hexagonal Sr-Rh compound SrRh2 [P6_3/mmc, no. 194], (10-10) face, d_slab = 4.7 Å
functional: r2SCAN+SOC
vacuum work function: 2.5 eV

trigonal Ni-Cu-Al compound NiCuAl4 [P-3m1, no. 164], (10-10) face, d_slab = 7.3 Å
functional: DFT (PBEsol)
vacuum work function: 4.3 eV

1T-TiS2 [P-3m1, no. 164]
functional: HSE06 hybrid DFT
calculated widest DOS gap near the Fermi level EF: 0.617 eV
calculated energy gap between occupied and unoccupied states: 0.617 eV
measured: band gap 0.3 eV (give or take 0.1, an indirect gap, at an unstated temperature, by angle-resolved photoemission, on a nearly stoichiometric sample)

HfTiInN [P-3m1]
functional: r2SCAN+SOC
remark: doubtful: it includes the strain energy of another functional's geometry
ΔHf: -1.2 eV/atom

tetragonal Mo-Pd compound MoPd8 [I4/mmm, no. 139], (110) face, d_slab = 17.4 Å
functional: r2SCAN meta-GGA
N(E) within ~0.2 eV of EF: 0.844 states/eV per atom

In2PBi [I-42d], (110) surface, 6.7 Å film
functional: GW (G₀W₀@r2SCAN)
calculated E_gap: 1.0 eV

tetragonal Pd-Zn-Bi compound Pd12Zn3Bi [P4/mmm, no. 123], Al-for-Zn substitution (AlZn) (site 2 of 2), substituted fraction x = 1/6
functional: AM05
N(E) within ~0.4 eV of EF: 0.755 states/eV per atom

PdAu2 [R-3m], (11-20) surface, 8.5 Å film
functional: DFT (PBEsol)
N(E) within ~0.2 eV of EF: 0.525 states/eV per atom

orthorhombic Co-Pt-Cu compound Co2Pt2Cu5 [Imm2, no. 44]
functional: r2SCAN meta-GGA
ΔHf: 0.0 eV/atom

Nb4CoAg2 [Cmmm]
functional: DFT-LDA
N(E) within ~0.4 eV of EF: 1.072 states/eV per atom

monoclinic Pt-Al compound Pt11Al5 [P2/m, no. 10], Ir-for-Pt substitution (IrPt) (site 1 of 7), substituted fraction x = 1/22
functional: r2SCAN meta-GGA
lattice parameter a: 5.464 Å
lattice parameter b: 3.903 Å
c lattice constant: 10.96 Å
average bond length at the dopant site (12 nearest neighbors): 2.736 Å
volume change per atom: -0.250 %

Sc4ZnPt7 [Imm2], middle pair
functional: r2SCAN meta-GGA
remark: doubtful
defect pairing energy (negative when pairing is favourable): 0.519 eV

monoclinic Sr2FeAs2O6 [C2/m, no. 12], neutral O vacancy (VO) (3-fold site), 33-atom supercell, elemental reference states
functional: HSE06 hybrid DFT
remark: doubtful: it includes the strain energy of another functional's geometry
E_f: 3.5 eV

tetragonal Ti4WGe3 (titanium tungsten germanide) [I4/mcm, no. 140], (101) face, d_slab = 4.5 Å
functional: DFT (PBEsol)
calculated E_gap: 0.0 eV

tetragonal Mg-Sc-Hf-Fe compound MgScHfFe [P4mm, no. 99], neutral Hf-on-Fe antisite (HfFe), 32-atom supercell, elemental reference states
functional: PET-OMat-S (machine-learned potential)
E_f: 1.9 eV

Au4In4Te7Se [Cm]
functional: MACE-MPA-0+D3(BJ) (machine-learned potential)
ΔHf: -0.2 eV/atom

rhombohedral SrMo6Se8 (strontium molybdenum selenide) [R-3, no. 148], W-for-Mo substitution (WMo), substituted fraction x = 1/12
functional: HISS
remark: doubtful: the cells may differ in a second way, such as a distortion that only some of them made, so their differences needn't come from the stated change
N(E) within ~0.4 eV of EF: 0.258 states/eV per atom

monoclinic In4GaAlSb6 (indium gallium aluminum antimonide) [C2, no. 5], Cd-for-In substitution (CdIn) (site 2 of 4), substituted fraction x = 1/12
functional: DFT-LDA
N(E) within ~0.4 eV of EF: 0.401 states/eV per atom

dhcp FeH
functional: PBEsol+DMFT
largest lasting magnetic moment of any d shell in the paramagnetic regime: 1.481 μ_B
largest unscreened (instantaneous) d-shell local moment: 2.201 μ_B
quasi-particle mass in units of the bare band mass: 3.185

monoclinic Nb6C5, Pb-for-Nb substitution (PbNb) (site 2 of 2), substituted fraction x = 1/18
functional: HSE06 hybrid DFT
substitution energy E_sub: 7.5 eV

rhombohedral Ni-Au-Sn compound Ni2AuSn4 [R-3m, no. 166], (11-20) face, d_slab = 6.3 Å
functional: BEEF-vdW
N(E) within ~0.2 eV of EF: 0.613 states/eV per atom

W2C (tungsten carbide), (11-20) surface slab, ~10 Å thick
functional: r2SCAN meta-GGA
vacuum work function: 3.8 eV

rhombohedral NaRhSe2 (sodium rhodium selenide) [R-3m, no. 166], Cr-for-Rh substitution (CrRh), substituted fraction x = 1/7
functional: ωB97X
calculated widest DOS gap near the Fermi level EF: 5.762 eV
calculated energy gap between occupied and unoccupied states: 5.762 eV
M_tot per cell: 3 μ_B
largest single-site spin moment (m_max): 3.061 μ_B

Sr3Pd7Al2 [R-3m]
functional: r2SCAN meta-GGA
lattice parameter a: 5.676 Å
c lattice constant: 25.16 Å
density: 7.535 g/cm³
mean nearest-neighbour distance: 2.718 Å
min. internuclear distance: 2.496 Å

trigonal ordered HfSnS1.5Se2.5 [P3m1, no. 156], neutral Hf vacancy (VHf) (next to 6 Se), 36-atom supercell
functional: HSE06+D3(BJ)
remark: doubtful: the moment doesn't fit the electron count, so bands are partly filled on this k-mesh
calculated widest DOS gap near the Fermi level EF: 0.384 eV
calculated energy gap between occupied and unoccupied states: 0.000 eV
M_tot per cell: 1.5 μ_B
largest single-site spin moment (m_max): 0.181 μ_B

tetragonal SrCuNiP2 (strontium copper nickel phosphide) [I-4m2, no. 119], (100) face, d_slab = 10.0 Å
functional: rMS-RPBEl
N(E) within ~0.2 eV of EF: 0.345 states/eV per atom

hexagonal BaPdAs (barium palladium arsenide) [P-6m2, no. 187]
functional: r2SCAN+SOC
N(E) within ~0.2 eV of EF: 0.575 states/eV per atom
avg. Fermi velocity vF: 4.795 10⁵ m/s

orthorhombic Pt-Ag-Zn compound Pt5AgZn6 [Cmmm, no. 65]
functional: DFT (PBEsol)
N(E) within ~0.4 eV of EF: 0.220 states/eV per atom

tetragonal NaSe2 (sodium selenide) [I-42d, no. 122], Mg-for-Na substitution (MgNa) (site 1 of 2), substituted fraction x = 1/16
functional: HSE06 hybrid DFT
remark: doubtful: it includes the strain energy of another functional's geometry
substitution energy E_sub: 0.6 eV

wurtzite BP, (10-10) face, d_slab = 11.0 Å
functional: r2SCAN meta-GGA
ionisation energy: 5.2 eV

monoclinic Ru-Co-Ni-Al compound RuCo2Ni3Al6 [P2/m, no. 10]
functional: MGGAC
N(E) within ~0.4 eV of EF: 0.341 states/eV per atom
spin polarisation near the Fermi level: 19.51 %
largest single-site spin moment (m_max): 0.717 μ_B

In3Al3PAs5 [P1]
functional: HSE06 hybrid DFT
calculated widest DOS gap near the Fermi level EF: 1.544 eV
calculated energy gap between occupied and unoccupied states: 1.544 eV